type-II clathrate Na3Si17: theory against experiment

Lattice constant a. Calculations give 14.69 Å with DFT-PBEsol, 14.76 Å with rev-vdW-DF2, 14.69 Å with AM05, 14.68 Å with PBE0, 14.59 Å with DFT (LDA), 14.86 Å with rVV10, 14.7 Å with DFT-HSE06, 14.67 Å with MS2, 14.74 Å with LAK, 14.87 Å with RPBE, 14.66 Å with SCAN, 15.04 Å with vdW-DF2, 14.71 Å with DFT-r2SCAN and 14.79 Å with DFT-PBE. Experiment gives 14.712 Å (clathrate-II, 300 K, synchrotron powder XRD).

Debye temperature. Calculations give 541 K with rev-vdW-DF2, 541 K with optB86b-vdW, 547 K with revPBE+D3, 550 K with revTPSS, 541 K with vdW-DF3-opt2, 542 K with rVV10, 553 K with BEEF-vdW, 573 K with DFT-r2SCAN, 541 K with PBE+D3, 588 K with MS2, 534 K with vdW-DF2, 590 K with LAK, 544 K with vdW-DF-cx and 542 K with optB88-vdW. In the lab it is 575 K (type-II clathrate, calorimetric, heat capacity).

Band gap. Calculations give 0.00 eV with DFT-HSE06 and 0.00 eV with DFT-r2SCAN. In the lab it is 0 eV (metallic, no gap).